Task: estimate the DFT-r2SCAN result for CoCuBeSi [F-43m].
Answer: mean atomic volume 10.1 Å3/atom

Task: estimate the DFT-r2SCAN result for Sr2Hf6N9 [#162].
Answer: mean atomic volume 13.9 Å3/atom

Q: What does r²SCAN+rVV10 give for Zr5Te6 [#194]?
A: The mean atomic volume is 25.7 Å3/atom.

Q: What does DFT-r2SCAN give for ZrZnTl [#194]?
A: The mean atomic volume is 19.9 Å3/atom.

Task: estimate the DFT-r2SCAN result for Os3Si4P3 [#229].
Answer: mean atomic volume 14.7 Å3/atom

Q: What does DFT-r2SCAN give for Hf14Ge3N12 [#187]?
A: The mean atomic volume is 12.9 Å3/atom.

Q: What does DFT-r2SCAN give for NaNiAl2 [#63]?
A: The mean atomic volume is 19.1 Å3/atom.

Q: What does DFT-r2SCAN give for SrSc7As4S4 [Cmmm]?
A: The mean atomic volume is 20.2 Å3/atom.

Task: estimate the DFT-r2SCAN result for KCuHfSe3 [P21/m].
Answer: mean atomic volume 24.9 Å3/atom

Task: estimate the DFT-r2SCAN result for Li6MgTe4 [#186].
Answer: mean atomic volume 24.8 Å3/atom

Q: What does r²SCAN+rVV10 give for CsK5Mg6F18 [#12]?
A: The mean atomic volume is 12.8 Å3/atom.

Task: estimate the DFT-HSE06 result for Cd15Ga16SnO16N16 [#1].
Answer: mean atomic volume 13.5 Å3/atom

Q: What does DFT-r2SCAN give for Ce2Gd4NiO12 [P-1]?
A: The mean atomic volume is 13.7 Å3/atom.

Q: What does r²SCAN+rVV10 give for Ag2HgSiTe4 [#82]?
A: The mean atomic volume is 31.0 Å3/atom.

Task: estimate the DFT-r2SCAN result for WCo3Ge4 [#146].
Answer: mean atomic volume 13.4 Å3/atom

Task: estimate the DFT-HSE06 result for ilmenite-type MgGeO3.
Answer: mean atomic volume 9.7 Å3/atom
Measurements on MgGeO3 (R-3) find a volume of 9.67 Å³/atom (diffraction).

Task: estimate the DFT-r2SCAN result for RbKPdTeO5 [#59].
Answer: mean atomic volume 15.1 Å3/atom

Q: What does r²SCAN+rVV10 give for Pt2ZnAl [#123]?
A: The mean atomic volume is 14.1 Å3/atom.

Q: What does r²SCAN+U give for NbWO5 [#12]?
A: The mean atomic volume is 13.8 Å3/atom.

Task: estimate the DFT-r2SCAN result for NbCF [#123].
Answer: mean atomic volume 12.8 Å3/atom

Q: What does DFT-r2SCAN give for WMo2GaB3 [Cmcm]?
A: The mean atomic volume is 10.8 Å3/atom.

Q: What does DFT-r2SCAN give for Ba21OSe6S8F12 [#157]?
A: The mean atomic volume is 28.4 Å3/atom.

Q: What does DFT-r2SCAN give for gamma-CuI [#216]?
A: The mean atomic volume is 27.3 Å3/atom.
In experiments on it, the volume is 29.08 Å³/atom (diffraction).

Task: estimate the DFT-r2SCAN result for Ti2W3SbAs9 [#12].
Answer: mean atomic volume 17.8 Å3/atom